Simulation summary

PET-MAD-S 1.6+D3(BJ) (machine-learned potential) run on monoclinic PtZrS4 (P2/m, monoclinic) finished: isotropic shear modulus μ (Hill approximation) = 24.51 GPa, isotropic Young's modulus in the Voigt–Reuss–Hill (VRH) scheme = 60.54 GPa, VRH Poisson's ratio = 0.235
GFN1-xTB (tight binding) run on orthorhombic Al2PAs (Pmn21, orthorhombic) finished: isotropic shear modulus μ (Hill approximation) = 33.41 GPa, isotropic Young's modulus in the Voigt–Reuss–Hill (VRH) scheme = 86.26 GPa
DFT-PBEsol run on monoclinic Ge3CO8 (C2, monoclinic), at the lattice parameters of Si3CO8 finished: isotropic shear modulus μ (Hill approximation) = 31.83 GPa, isotropic Young's modulus in the Voigt–Reuss–Hill (VRH) scheme = 77.57 GPa
PET-OMat-S (machine-learned potential) run on trigonal Ti2HfCN2 (P-3m1, trigonal) finished: isotropic shear modulus μ (Hill approximation) = 164.8 GPa, isotropic Young's modulus in the Voigt–Reuss–Hill (VRH) scheme = 404.4 GPa, elastic stiffness constant C11 = 464.0 GPa, elastic stiffness constant C12 = 137.5 GPa, elastic stiffness constant C13 = 142.7 GPa, elastic stiffness constant C33 = 448.8 GPa
PET-MAD-S 1.6 (machine-learned potential) run on rock-salt LaAs (Fm-3m, cubic) finished: isotropic shear modulus μ (Hill approximation) = 44.77 GPa, isotropic Young's modulus in the Voigt–Reuss–Hill (VRH) scheme = 108.0 GPa, elastic stiffness constant C11 = 156.5 GPa, elastic stiffness constant C12 = 13.70 GPa, elastic stiffness constant C44 = 32.45 GPa
PET-MAD-S 1.6 (machine-learned potential) run on hexagonal AlWN2 (P63/mmc, hexagonal) finished: isotropic shear modulus μ (Hill approximation) = 188.9 GPa, isotropic Young's modulus in the Voigt–Reuss–Hill (VRH) scheme = 473.7 GPa, elastic stiffness constant C11 = 581.2 GPa, elastic stiffness constant C12 = 203.3 GPa, elastic stiffness constant C13 = 141.8 GPa, elastic stiffness constant C33 = 762.2 GPa
PET-OMat-S (machine-learned potential) run on tetragonal Ga3PAs2 (I-4m2, tetragonal) finished: isotropic shear modulus μ (Hill approximation) = 40.48 GPa, isotropic Young's modulus in the Voigt–Reuss–Hill (VRH) scheme = 100.3 GPa, elastic stiffness constant C11 = 125.9 GPa, elastic stiffness constant C12 = 21.14 GPa, elastic stiffness constant C13 = 44.66 GPa, elastic stiffness constant C33 = 102.3 GPa
PBE+D3 run on rock-salt CdS finished: isotropic shear modulus μ (Hill approximation) = 39.26 GPa, isotropic Young's modulus in the Voigt–Reuss–Hill (VRH) scheme = 101.4 GPa, elastic stiffness constant C11 = 138.8 GPa, elastic stiffness constant C12 = 51.92 GPa, elastic stiffness constant C44 = 36.69 GPa [lab value: CdS (P63mc): Young's modulus 45 GPa; CdS (hexagonal, P63mc): shear modulus 15 GPa (293 K, polycrystal average from single-crystal data)]
DFT (r2SCAN) run on cubic Zn4TeSe3 (P-43m, cubic) finished: isotropic shear modulus μ (Hill approximation) = 29.24 GPa, isotropic Young's modulus in the Voigt–Reuss–Hill (VRH) scheme = 75.61 GPa, elastic stiffness constant C11 = 85.47 GPa, elastic stiffness constant C12 = 48.57 GPa, elastic stiffness constant C44 = 39.81 GPa
CHGNet 0.3.0 (machine-learned potential) run on cubic W (Im-3m, cubic) finished: isotropic shear modulus μ (Hill approximation) = 53.57 GPa, isotropic Young's modulus in the Voigt–Reuss–Hill (VRH) scheme = 150.5 GPa, elastic stiffness constant C11 = 321.2 GPa, elastic stiffness constant C12 = 235.6 GPa, elastic stiffness constant C44 = 62.28 GPa, VRH Poisson's ratio = 0.405 [lab value: shear modulus 160.2 GPa (295 K, Voigt-Reuss-Hill average of ultrasonic elastic constants), Young's modulus 410 GPa (bcc, 293 K), C11 501 GPa (cubic, single crystal, 293 K), C12 198 GPa (bcc, single crystal, 298 K), C44 161 GPa (single crystal, 293 K), Poisson's ratio 0.28 (wire)]
SevenNet-l3i5 (machine-learned potential) run on tetragonal RuHfSr2O6 (P4/mmm, tetragonal) finished: isotropic shear modulus μ (Hill approximation) = 81.90 GPa, isotropic Young's modulus in the Voigt–Reuss–Hill (VRH) scheme = 212.3 GPa, elastic stiffness constant C11 = 281.5 GPa, elastic stiffness constant C12 = 151.3 GPa, elastic stiffness constant C13 = 95.27 GPa, elastic stiffness constant C33 = 313.9 GPa
SevenNet-0 (machine-learned potential) run on monoclinic Ga5P2AsSb2 (Cm, monoclinic) finished: isotropic shear modulus μ (Hill approximation) = 21.93 GPa, isotropic Young's modulus in the Voigt–Reuss–Hill (VRH) scheme = 57.93 GPa, VRH Poisson's ratio = 0.321, Vickers hardness HV from an empirical formula = 3.311 GPa, polycrystalline P-wave velocity = 4.100 km/s, aggregate shear-wave velocity VS = 2.106 km/s